First-principles data

| formula | symmetry | system | theory | remark | result | expt. |
|---|---|---|---|---|---|---|
| SnSi3Ge4 | Amm2, orthorhombic | under biaxial strain of -1.2% in the (010) plane | PBE | - | cell parameter a 4.017 angstrom; unit cell dimension b 8.202 angstrom; c-axis lattice parameter 11.39 angstrom; theoretical density 4.365 g/cc; avg. NN distance rNN 2.444 angstrom; shortest center-to-vertex distance in the Sn coordination polyhedron 2.568 angstrom | - |
| hR3-calcium disilicide | - | under biaxial strain of +1.2% in the (0001) plane | PBE | - | atomic volume 22.9 A^3/atom | unstrained CaSi2 (P-3m1): volume = 22.25 Å³/atom (diffraction) |
| NaLiNb2O6 | R3 | +1.5% biaxial strain in the (0001) plane, other dimensions held | PBE | - | avg. NN distance rNN 1.964 angstrom; shortest center-to-vertex distance in the Li coordination polyhedron 2.159 angstrom; longest center-to-vertex distance in the Li coordination polyhedron 2.386 angstrom | - |
| L12 Pt3Sn | Pm-3m | - | PBE | - | E_form -0.37 eV per atom | formation enthalpy = -200 kJ/mol (give or take 0.022, at 298 K, by direct calorimetry) |
| Bi3SbTe6 | - | free-standing 2D crystal | LDA | - | E_form -0.12 eV per atom | - |
| FeMgO3 | R-3, rhombohedral | under uniaxial strain of +2% in the [0001] direction | PBEsol | - | atomic volume 9.5 A^3/atom | - |
| Ti2SiGe | P2_1/m, monoclinic | under biaxial strain of +1% in the (001) plane | PET-OMat-S (machine-learned potential) | - | E_strain 2.177 meV/atom; mean biaxial stress (tension positive) 2.233 GPa | - |
| CrTi4C5 | R-3m, rhombohedral | under biaxial strain of -0.5% in the (0001) plane | PBE | - | density of states within about 0.2 eV of the Fermi energy 0.276 states/eV per atom; spin polarisation of the electronic states near the Fermi level 6.68 %; max. atomic spin moment ms 0.290 μB; E_strain 0.793 meV/atom; mean biaxial stress (tension positive) -2.791 GPa | - |
| Cr2NiS4 | Fd-3m, cubic | - | PBEsol | doubtful | atomic volume 15.5 A^3/atom | - |
| ZrHf3O8 | Cmmm, orthorhombic | - | PBEsol | doubtful | me* 0.88 m_0 | - |
| SnBi2FeO6 | Cm, monoclinic | - | PBE | not the ground state | calculated energy gap 0.00 eV | - |
| GaInPAs | R3m, rhombohedral | under biaxial strain of +3.6% in the (0001) plane | MACE-MPA-0 (machine-learned potential) | - | E_strain 23.42 meV/atom; mean biaxial stress (tension positive) 3.920 GPa | - |
| NiCo3GeSi3 | R3, rhombohedral | under biaxial strain of +2% in the (0001) plane, other dimensions fixed | PBEsol | - | density of states within about 0.2 eV of the Fermi energy 0.402 states/eV per atom; mean biaxial stress (tension positive) 8.979 GPa | - |
| HfZrSiGe | Pmm2, orthorhombic | - | PET-OMat-S (machine-learned potential) | - | atomic volume 18.6 A^3/atom | - |
| IrTiO4 | Cmmm, orthorhombic | - | MACE-MPA-0 (machine-learned potential) | - | VRH shear modulus G 71.37 GPa; Hill Young's modulus EH 192.0 GPa; νH 0.345; aggregate compressional wave velocity VP 6.309 km/s; transverse acoustic velocity vT in polycrystalline form 3.067 km/s; elastic-constant Debye temperature TD 460.1 K | - |
| Al2Ru | I4/mmm, tetragonal | at 12 GPa | PBEsol | - | lowest q = 0 optical phonon frequency ν_opt (minus sign if imaginary) 291.1 cm⁻¹ | - |
| SnSiO4 | P2, monoclinic | - | r2SCAN | without LO-TO splitting | top zone-centre optical mode 1078 cm⁻¹ | - |
| alpha-MgH2 | P42/mnm | at 4 GPa | CHGNet 0.3.0 (machine-learned potential) | - | atomic volume 9.6 A^3/atom | MgH2 (P42/mnm) at ambient pressure: volume = 10.27 Å³/atom (diffraction) |
| NaRbH2O2 | Pm, monoclinic | under biaxial strain of +1% in the (001) plane | PBE0 | - | calculated energy gap 4.86 eV | - |
| PdCo | P-6m2, hexagonal | - | PBE | - | density of states within about 0.2 eV of the Fermi energy 1.046 states/eV per atom; ⟨vF⟩ 3.324 10⁵ m/s; spin polarisation of the electronic states near the Fermi level -73.33 %; max. atomic spin moment ms 1.976 μB | PdCo (alloy, Fm-3m): ordered moment = 2 μB (for Co, neutron diffuse scattering) |
| Sn2SSe3 | P3m1, trigonal | - | GW (G₀W₀@PBE) | - | calculated energy gap 0.99 eV | - |
| ScN | Fm-3m | on the lattice of TiN | PBE | without LO-TO splitting | top zone-centre optical mode 452 cm⁻¹ | ScN (Fm-3m): highest zone-centre phonon = 340.7 cm⁻¹ (film, spectroscopic ellipsometry) |
| tungsten disulfide | P6_3/mmc, hexagonal | under biaxial strain of +4.5% in the (0001) plane | SevenNet-0+D3(BJ) (machine-learned potential) | - | atomic volume 18.8 A^3/atom | unstrained WS2 (P63/mmc): volume = 17.68 Å³/atom (diffraction) |
| Tb3Eu2CuBi3 | P63/mcm | - | PBE+U | - | cell parameter a 9.499 angstrom; c-axis lattice parameter 6.800 angstrom | - |